Calculated properties

crystal; space group; system; theory; result; expt.
Cd2GeSiP4; #82; -; r2SCAN; "density ρ 4.28 g/cm³; formation energy ΔE_cp relative to the most competing phases 0 meV/atom; atomisation energy per atom 3.26 eV atom⁻¹"; -
telluronevskite (Bi3TeSe2); -; (0001) surface plane; r2SCAN+rVV10; electron work function 5.0 eV; -
CaNi2Al; Pmma; -; r2SCAN+rVV10; enthalpy of formation -0.3 eV atom⁻¹; -
InAlSb2; #115; -; the RPA on the bulk modulus (on r2SCAN's orbitals); random phase approximation (RPA) bulk modulus B 52.3 GPa; -
cobalt blue (CoAl2O4); -; (100) surface plane; r2SCAN; E_vac − E_VBM 4.6 eV; -
defect chalcopyrite HgGa2Te4; I-4; -; r2SCAN+rVV10; "modulus of rigidity (G) 19 GPa; modulus of elasticity 47 GPa"; -
Li2CaI4; C2/m; -; AFQMC on cohesion (with the RPA's size correction); "AFQMC cohesive energy 3.163 eV atom⁻¹; correlation share of E_coh 28 %"; -
CCTO (calcium copper titanate); -; -; r2SCAN; bulk modulus K 228 GPa; bulk modulus = 212 GPa (powder, energy-dispersive X-ray diffraction to 46 GPa at room temperature)